When MgSiO3 (Pbca) is measured, the volume is 10.42 Å³/atom (diffraction). According to SevenNet-0 (machine-learned potential), MgSiO3 post-perovskite (space group Cmcm) has a volume per atom of 8.4 Å³ per atom. According to r2SCAN, a neutral rubidium vacancy in RbMgAuTe2 (space group C2/m) (simulation box of 30 atoms) has an average outward displacement of the defect's nearest neighbors of 0.029 Å and a largest displacement magnitude among host-lattice atoms of 0.483 Å.